[HISS] Be2HgZnTe4 [P3m1], (11-20) surface, 4.2 Å film: theoretical direct gap Eg,dir = 3.594 eV
[rev-vdW-DF2] α-tin(II) oxide, 2D form, N = 2 layers: theoretical direct gap Eg,dir = 2.188 eV [lab value: bulk SnO (P4/nmm): smallest direct gap 2.27 eV]
[GGA-PBEsol] (11-20)-oriented Pb3CdS2Se2 surface [#166], 10.4 Å thick layer: theoretical direct gap Eg,dir = 0.634 eV
[r2SCAN+D3(BJ)] (010)-oriented NaCNS surface [#62], 10.0 Å thick layer: theoretical direct gap Eg,dir = 4.688 eV
[rSCAN] SrHgO2 [#166]: theoretical direct gap Eg,dir = 3.275 eV
[HSE] (100)-oriented AlTiTaO6 surface [#102], 9.2 Å thick layer: theoretical direct gap Eg,dir = 4.188 eV
[r²SCAN] (110)-oriented monoclinic hafnium(IV) oxide surface [#14], 3.6 Å thick layer: theoretical direct gap Eg,dir = 4.617 eV [lab value: bulk HfO2 (monoclinic, P21/c): smallest direct gap 5.61 eV (powder, 300 K, diffuse reflectance)]
[HISS] In2Ga2P3As [Cm], (010) surface, 8.1 Å film: theoretical direct gap Eg,dir = 2.670 eV
[HSE] TlNbOF4 [C2], (100) surface, 9.3 Å film: theoretical direct gap Eg,dir = 5.703 eV
[GGA-PBEsol] (010)-oriented RbCl2F surface [#8], 11.5 Å thick layer: theoretical direct gap Eg,dir = 2.690 eV
[sX-LDA] BaSrZnP2 [#36]: theoretical direct gap Eg,dir = 1.052 eV
[GGA-PBEsol] (010)-oriented Li3Tl2Br5 surface [#12], 8.3 Å thick layer: theoretical direct gap Eg,dir = 3.545 eV
[GAM] (100)-oriented Ag3PTe4 surface [#31], 8.7 Å thick layer: theoretical direct gap Eg,dir = 1.342 eV
[HSE] SrMoO4 [P21/c], (001) surface, 3.5 Å film: theoretical direct gap Eg,dir = 6.010 eV
[HSE06+D3] GaSF [#58], 2D form, N = 2 layers: theoretical direct gap Eg,dir = 4.947 eV
[WC] CuGa2AsTe2 [I-4m2], (100) surface, 4.2 Å film: theoretical direct gap Eg,dir = 0.212 eV
[HISS] Pb5CdS6 [C2/m], (010) surface, 6.2 Å film: theoretical direct gap Eg,dir = 0.833 eV
[HSE] (11-20)-oriented CaZrNi2Sb2 surface [#160], 4.3 Å thick layer: theoretical direct gap Eg,dir = 1.095 eV
[r²SCAN] (110)-oriented ordered Ba0.5Sr0.5Te surface [#123], 6.8 Å thick layer: theoretical direct gap Eg,dir = 2.311 eV
[HSE] (001)-oriented low-temperature orthorhombic sodium cyanide surface [#59], 14.6 Å thick layer: theoretical direct gap Eg,dir = 6.079 eV
[HSE12s] SnSe5 [#12], 2D form, N = 4 layers: theoretical direct gap Eg,dir = 1.445 eV
[HSEsol] Rb2CdO2 [#60]: theoretical direct gap Eg,dir = 2.615 eV
[OFR2] cesium dibromoiodate(I) (CsIBr2) [#166]: theoretical direct gap Eg,dir = 2.337 eV
[HISS] VNICl3 [#2], 2D form, N = 2 layers: theoretical direct gap Eg,dir = 3.075 eV